Computed values

| compound | space group | case | method | remark | result | measured |
|---|---|---|---|---|---|---|
| Hf3CN2 | P-3m1 | - | GGA-PBEsol | - | density of states within about 0.4 eV of the Fermi level 0.244 states/eV per atom | - |
| PbGe₇ | P3m1 | - | DFT-LDA | - | density of states within about 0.2 eV of the Fermi level 0.114 states/eV per atom | - |
| marcasite RuP₂ | - | +1.5% biaxial strain parallel to (100) | GGA-PBEsol | - | volume 14.6 Å³/atom | unstrained RuP2 (Pnnm): volume 14.42 Å³/atom (diffraction) |
| Na₂MgCoF₇ | Imma | - | r²SCAN | - | net moment 0.00 μB/atom | - |
| TiSnSe4 | P-3m1 | - | GGA-PBE | doubtful: it includes the strain energy of another functional's geometry | energy of formation -0.67 eV/atom | - |
| SrNi2As2 | I4/mmm | +3% biaxial strain in the (001) plane | GGA-PBE | - | volume 18.6 Å³/atom | - |
| CdHgZn2S4 | P3m1 | +3% biaxial strain in the (0001) plane, other dimensions held | r²SCAN | - | mean electron mass 0.13 m_e | - |
| ordered Sn₀.₄Ge₀.₆ | R3̄m | +1.6% biaxial (0001) strain at constant perpendicular cell length | GFN1-xTB (tight binding) | - | energy relative to the unstrained cell 6.169 meV/atom; mean in-plane stress, positive in tension 2.155 GPa | - |
| In₂Te₃ | - | sheet, biaxial in-plane strain ε = +1% | SevenNet-l3i5 (machine-learned potential) | - | energy relative to the unstrained cell 1.057 meV/atom; mean in-plane stress, positive in tension 0.522 N/m | - |
| SrSO₃ | P2₁/m | - | GGA-PBEsol | - | static permittivity 9.3 | - |
| matlockite-type SrFCl | P4/nmm | -2.4% biaxial strain in the (001) plane | GGA-PBE | - | energy relative to the unstrained cell 5.097 meV/atom; mean in-plane stress, positive in tension -1.706 GPa | - |
| AlB₇N₈ | P6̄m2 | - | vdW-DF2 | - | computed band gap 2.70 eV | - |
| TaNbSe5 | I4mm | - | GGA-PBE | - | density of states within about 0.2 eV of the Fermi level 0.524 states/eV per atom | - |
| ordered MnS₀.₅Te₀.₅ | Cm | - | PET-OMat-S (machine-learned potential) | - | bulk modulus 36 GPa | - |
| Zn₆SeTe₅ | P3m1 | - | GGA-PBE | - | computed smallest direct gap 0.778 eV | - |
| PbGe₃ | P4̄m2 | using the SnGe₃ cell parameters | GGA-PBEsol | doubtful | density of states within about 0.2 eV of the Fermi level 0.098 states/eV per atom | - |
| YCuAl | P6̄2m | - | LAK | - | density of states within about 0.2 eV of the Fermi level 0.463 states/eV per atom | - |
| Hf3Zr2S10 | - | sheet, +1.5% uniaxial strain along a shortest lattice vector | GGA-PBE | - | electron affinity 5.16 eV | - |
| ordered ZnS₀.₅Se₀.₅ | P4̄m2 | +2.4% biaxial strain parallel to (110) | PBEsol+U | - | volume 20.3 Å³/atom | - |
| ordered Ge₁.₅Si₁.₅N₄ | P6̄ | -3% biaxial (0001) strain at constant perpendicular cell length | GGA-PBE | - | mean electron mass 0.41 m_e | - |
| TiMoSi₄ | F222 | - | MACE-MPA-0 (machine-learned potential) | - | energy of formation -0.52 eV/atom | - |
| FeSbO₄ | F222 | - | r²SCAN+rVV10 | - | net moment 0.00 μB/atom | - |
| NbMoTe₄ | - | sheet | GGA-PBE | - | mean distance to the nearest neighbour 2.776 Å; height between the outermost atoms 4.253 Å; lattice constant a 3.351 Å; lattice constant b 6.566 Å; mean distance from the Nb site to its 8 nearest neighbours 2.865 Å | - |
| CoAg2Cu | R3m | -1% uniaxial strain along [0001] | DFT-LDA | - | volume 13.4 Å³/atom | - |